First-principles data

InHf3N2 [P63/mmc] by DFT-r2SCAN -> average volume per atom 15.0 A^3/atom
cubic Laves phase Cr2Hf by DFT-r2SCAN -> average volume per atom 15.7 A^3/atom
BaZnIn [C2/m] by DFT-r2SCAN -> average volume per atom 29.6 A^3/atom
GaCd2CuTe4 [I-4] by r²SCAN+rVV10 -> average volume per atom 30.5 A^3/atom
SnCdCuAgS4 [I-4] by DFT-r2SCAN -> average volume per atom 22.8 A^3/atom
δ′-NbN [P63/mmc] by DFT-r2SCAN -> average volume per atom 10.7 A^3/atom; vs measured: volume 10.55 Å³/atom (diffraction)
CuSe3Br [Pmna] by r²SCAN+rVV10 -> average volume per atom 24.9 A^3/atom; vs measured: volume 24.80 Å³/atom (diffraction)
DyRb2P5O15 [Cc] by DFT-r2SCAN -> average volume per atom 13.9 A^3/atom
Cd5Ba3 [P6_3/mmc] by DFT-r2SCAN -> average volume per atom 33.5 A^3/atom
double perovskite CoSr2TeO6 by r²SCAN+U -> average volume per atom 12.6 A^3/atom
SnIn2ZnN4 [I-42m] by DFT-r2SCAN -> average volume per atom 14.5 A^3/atom
HgCuAgSiS4 [I-4] by r²SCAN+rVV10 -> average volume per atom 20.4 A^3/atom
Al2SbP [I-42d] by DFT-r2SCAN -> average volume per atom 24.6 A^3/atom
N (nitrogen) [P4_2/mnm] by rev-vdW-DF2 -> average volume per atom 21.9 A^3/atom
Bi2Te3 (bismuth telluride) [C2/m] by r²SCAN+rVV10 -> average volume per atom 34.7 A^3/atom; vs measured: Bi2Te3 (R-3m): volume 33.95 Å³/atom (diffraction)
TaTi3N2 [Cmcm] by DFT-r2SCAN -> average volume per atom 12.6 A^3/atom